## CsIS2O (Cm)
r2SCAN meta-GGA results
cell volume per atom: 30.2 Å^3/atom

## Ga5NAs4 (R3m)
DFT-LDA results
cell volume per atom: 20.2 Å^3/atom

## ScPt2Cu (I4/mmm)
DFT (PBEsol) results
cell volume per atom: 14.9 Å^3/atom

## Ta4Cu3 (P6/mmm)
OFR2 results
cell volume per atom: 15.0 Å^3/atom

## TaRuRhNi (Pmmm)
r2SCAN meta-GGA results
cell volume per atom: 13.7 Å^3/atom

## Hf2NbC3 (P-3m1), +0.8% uniaxial strain along [0001]
MACE-MPA-0 (machine-learned potential) results
cell volume per atom: 12.2 Å^3/atom

## Cd2Hg3S5 (R3m)
Stillinger-Weber (force field) results
cell volume per atom: 25.0 Å^3/atom

## Bi2O2Se (I4/mmm), +2% biaxial strain in the (100) plane
HSE06 hybrid DFT results
cell volume per atom: 18.9 Å^3/atom
measured: unstrained Bi2O2Se (I4/mmm): volume = 18.49 Å³/atom (diffraction)

## SiSe (silicon monoselenide) (Cmc21)
rev-vdW-DF2 results
cell volume per atom: 24.5 Å^3/atom

## Hg2Cd2Se3Te (Pm), -0.75% biaxial strain in the (100) plane
Stillinger-Weber (force field) results
cell volume per atom: 29.1 Å^3/atom

## TiGe (P63/mmc)
TM results
cell volume per atom: 17.5 Å^3/atom

## YNbO4 (yttrium orthoniobate) (Cmc21)
MACE-MPA-0 (machine-learned potential) results
cell volume per atom: 13.8 Å^3/atom
measured: YNbO4 (C2/c): volume = 12.36 Å³/atom (diffraction)